{"compound": "beta-trigermanium tetranitride", "space_group": "P63/m, no. 176", "system": "+0.8% axial strain in the [0001] direction", "method": "GGA-PBE", "mean transverse normal strain [%]": -0.158}
{"compound": "monoclinic ordered SnSe1.25S0.75", "space_group": "Cm, no. 8", "method": "r²SCAN", "electron band mass [m0]": 0.35}
{"compound": "trigonal YLuO3", "space_group": "P3m1, no. 156", "method": "revPBE", "V/N [Å^3/atom]": 13.7}
{"compound": "tetragonal Ta2NbRu3", "space_group": "P4/mmm, no. 123", "system": "sheared by +0.75% between the [100] and [001] axes", "method": "revPBE", "electronic DOS in a window of about ±0.2 eV centered on the Fermi energy [states/eV per atom]": 0.741}
{"compound": "monoclinic ordered Hf0.25Zr0.5Ti0.25Si2", "space_group": "Cm, no. 8", "system": "sheared by +6.75% between the [001] and [010] axes", "method": "GGA-PBE", "electronic DOS in a window of about ±0.4 eV centered on the Fermi energy [states/eV per atom]": 0.277, "strain energy Es [meV/atom]": 25.15, "tangential stress [GPa]": 7.358}
{"compound": "Ge3N2P2", "space_group": "Pm", "system": "+1% biaxial strain in the (001) plane", "method": "GGA-PBE", "unit cell dimension a [angstrom]": 7.967, "b [angstrom]": 3.305, "cell parameter along the c axis [angstrom]": 9.175, "ρ [g cm⁻³]": 4.392, "average nearest-neighbor distance ⟨dNN⟩ [angstrom]": 2.038, "minimum first-shell distance around P [angstrom]": 2.257}
{"compound": "orthorhombic Hf2W", "space_group": "Fmmm, no. 69", "method": "MACE-MPA-0 (machine-learned potential)", "wavenumber of the lowest-lying optical phonon at the Brillouin zone centre (negative if imaginary) [cm-1]": 40.98}
{"compound": "trigonal Cd3SSeTe", "space_group": "P3m1, no. 156", "method": "r²SCAN", "V/N [Å^3/atom]": 29.6}
{"compound": "tetragonal Ca2Pb3Sn3", "space_group": "P-4m2, no. 115", "method": "PET-MAD-S 1.6 (machine-learned potential)", "remark": "without LO-TO splitting", "highest-frequency Γ mode without LO–TO splitting [cm-1]": 162}
{"compound": "cubic MnFe3N", "space_group": "Pm-3m, no. 221", "system": "-1% axial strain in the [110] direction", "method": "WC", "magnetization M [Bohr magnetons per atom]": 1.81}
{"compound": "tetragonal ordered Sr0.5Ba0.5TiO3", "space_group": "P4/mmm, no. 123", "method": "GGA-PBEsol", "ρ [g cm⁻³]": 5.675, "average nearest-neighbor distance ⟨dNN⟩ [angstrom]": 2.118, "unit cell dimension a [angstrom]": 3.936, "cell parameter along the c axis [angstrom]": 7.868, "average nearest-neighbor distance at the 6-coordinate Ti site [angstrom]": 1.968}
{"compound": "cubic copper dioxide", "space_group": "Fd-3m, no. 227", "system": "at a pressure of 8 GPa", "method": "GGA-PBE", "unit cell dimension a [angstrom]": 7.992, "ρ [g cm⁻³]": 4.972, "average nearest-neighbor distance ⟨dNN⟩ [angstrom]": 1.918, "minimum first-shell distance around Cu [angstrom]": 1.918, "distance from Cu to its farthest first-shell neighbor [angstrom]": 1.918, "dilatation ΔV/V [%]": -9.951}
{"compound": "orthorhombic ordered Hf0.5Zr0.5O2", "space_group": "Cmmm, no. 65", "method": "SCAN", "remark": "doubtful: it includes the strain energy of another functional's geometry", "formation energy from the elements [eV/atom]": -3.83}
{"compound": "rhombohedral ordered Cd0.5Hg0.5Se0.5Te0.5", "space_group": "R3m, no. 160", "system": "at a pressure of 2 GPa", "method": "CHGNet 0.3.0 (machine-learned potential)", "remark": "doubtful: it relaxed to a cell whose proportions differ from the given one's by over 8%", "V/N [Å^3/atom]": 31.4}
{"compound": "tetragonal elemental tantalum", "space_group": "P42/mnm, no. 136", "system": "+1% isotropic strain within the (001) plane", "method": "GGA-PBE", "V/N [Å^3/atom]": 18.9, "observed": "unstrained Ta (P-421m): volume = 18.44 Å³/atom (295 K, diffraction)"}
{"compound": "tetragonal Sr2TiRuO6", "space_group": "P4/mcc, no. 124", "method": "GGA-PBE", "electronic DOS in a window of about ±0.4 eV centered on the Fermi energy [states/eV per atom]": 0.384}
{"compound": "monoclinic HfSnS2Se2", "space_group": "Cm, no. 8", "system": "+2.4% isotropic strain within the (001) plane", "method": "GGA-PBEsol", "distance from S to its farthest first-shell neighbor [angstrom]": 2.725, "strain perpendicular to the (001) plane [%]": -1.264}
{"compound": "Ru4SiGe", "space_group": "P-6m2", "method": "GGA-PBEsol", "V/N [Å^3/atom]": 13.4}
{"compound": "tetragonal AgLi3H8N4", "space_group": "I-4, no. 82", "method": "AM05", "V/N [Å^3/atom]": 8.6}
{"compound": "tetragonal SrPbRu2O6", "space_group": "I-42m, no. 121", "system": "-0.5% isotropic strain within the (110) plane", "method": "optB88-vdW", "electronic DOS in a window of about ±0.2 eV centered on the Fermi energy [states/eV per atom]": 0.607, "spin polarization around the Fermi energy [%]": -22.71, "max. atomic spin moment ms [μB]": 0.895}
{"compound": "CrMoN2", "space_group": "Pmm2", "method": "GGA-PBEsol", "electronic DOS in a window of about ±0.2 eV centered on the Fermi energy [states/eV per atom]": 0.625, "average Fermi velocity [10⁵ m/s]": 3.502}
{"compound": "Zr4CSb4", "space_group": "I4/mmm", "method": "LDA", "electronic DOS in a window of about ±0.2 eV centered on the Fermi energy [states/eV per atom]": 0.813}
{"compound": "tetragonal ZrCrN2", "space_group": "P4/mmm, no. 123", "method": "SevenNet-l3i5 (machine-learned potential)", "arithmetic mean of the Voigt and Reuss shear moduli [GPa]": 86.74, "E_VRH [GPa]": 230.8, "C11 [GPa]": 343.5, "C12 [GPa]": 190.6, "C13 [GPa]": 137.8, "C33 [GPa]": 427.3}
{"compound": "trigonal ordered W0.5Mo0.5SSe", "space_group": "P-3m1, no. 164", "system": "-0.5% axial strain in the [1-100] direction", "method": "r2SCAN+D3(BJ)", "unit cell dimension a [angstrom]": 3.222, "cell parameter along the c axis [angstrom]": 25.44, "ρ [g cm⁻³]": 7.265, "average nearest-neighbor distance ⟨dNN⟩ [angstrom]": 2.443, "minimum first-shell distance around Mo [angstrom]": 2.403, "distance from Mo to its farthest first-shell neighbor [angstrom]": 2.519}
{"compound": "orthorhombic WTiO4", "space_group": "Cmmm, no. 65", "system": "+1.5% axial strain in the [001] direction", "method": "LDA", "unit cell dimension a [angstrom]": 6.543, "b [angstrom]": 6.757, "cell parameter along the c axis [angstrom]": 2.857, "ρ [g cm⁻³]": 7.774, "average nearest-neighbor distance ⟨dNN⟩ [angstrom]": 1.954, "minimum first-shell distance around W [angstrom]": 1.940}
{"compound": "orthorhombic In5ScN6", "space_group": "Pmm2, no. 25", "method": "GFN1-xTB (tight binding)", "remark": "without LO-TO splitting", "highest-frequency Γ mode without LO–TO splitting [cm-1]": 613}
{"compound": "delta′-niobium(III) nitride", "space_group": "P63/mmc, no. 194", "method": "GGA-PBE", "V/N [Å^3/atom]": 10.8, "observed": "volume = 10.55 Å³/atom (diffraction)"}
{"compound": "Ge2SiC", "space_group": "P3m1", "system": "at 16 GPa", "method": "GFN1-xTB (tight binding)", "electronic DOS in a window of about ±0.2 eV centered on the Fermi energy [states/eV per atom]": 0.449}
{"compound": "cubic TiWCo4", "space_group": "F-43m, no. 216", "system": "+2.25% isotropic strain within the (111) plane", "method": "r²SCAN", "remark": "doubtful", "V/N [Å^3/atom]": 12.6}
{"compound": "orthorhombic ordered Ge0.25Si0.75", "space_group": "Pmn21, no. 31", "method": "GFN1-xTB (tight binding)", "remark": "without LO-TO splitting", "highest-frequency Γ mode without LO–TO splitting [cm-1]": 440, "observed": "Ge0.25Si0.75 (diamond-type random alloy, Fd-3m): highest zone-centre phonon = 502 cm⁻¹ (film, 300 K, Raman scattering)"}
{"compound": "orthorhombic Sc5InN6", "space_group": "Cmmm, no. 65", "method": "SevenNet-l3i5 (machine-learned potential)", "bulk modulus B0 [GPa]": 197}
{"compound": "alpha-NaVO3", "space_group": "C2/c", "system": "-2% biaxial strain in the (001) plane", "method": "PET-MAD-S 1.6 (machine-learned potential)", "V/N [Å^3/atom]": 13.4, "observed": "unstrained NaVO3 (Cc): volume = 13.74 Å³/atom (diffraction)"}